crystal, space group, system, functional, remark, result, measured
RbVCl3, P63/mmc, -, HSE06, "not the ground state; doubtful: the run may have ended in a false, metastable or unconverged electronic or spin state", maximum local spin moment 2.085 μ_B, "ordered moment = 2.31 μB (for V, neutron diffraction)"
Cu2CoCrO4, "C2/m, No. 12", (001) in-plane biaxial strain of +2.4%, PBEsol+SOC, -, maximum local spin moment 2.680 μ_B; maximum on-site orbital magnetic moment (absolute value) 0.029 μ_B, -
Cu2FeSiSe4, "Fmm2, No. 42", -, M06-SX, -, maximum local spin moment 3.528 μ_B, -
Na2InRhCl6, "R3, No. 146", fixed Na2LiRhCl6 cell, DD-r2SCANH, -, maximum local spin moment 1.730 μ_B, -
CaMo2O4, "I4_1/amd, No. 141", +1.2% [100] uniaxial strain, SOGGA11, -, maximum local spin moment 1.226 μ_B; E_strain 1.272 meV/atom; axial stress under uniaxial loading (tensile positive) 3.554 GPa, -
LiMnBr4, I-4, -, AM05, -, maximum local spin moment 3.751 μ_B, -
Mn2CoAl, F-43m, +0.5% uniaxial strain along [001], r2SCAN, -, maximum local spin moment 3.664 μ_B; E_strain 0.064 meV/atom; axial stress under uniaxial loading (tensile positive) 0.139 GPa, -
TiMn2O6, "P-31m, No. 162", -, LDA (VWN), not the ground state, maximum local spin moment 2.484 μ_B, -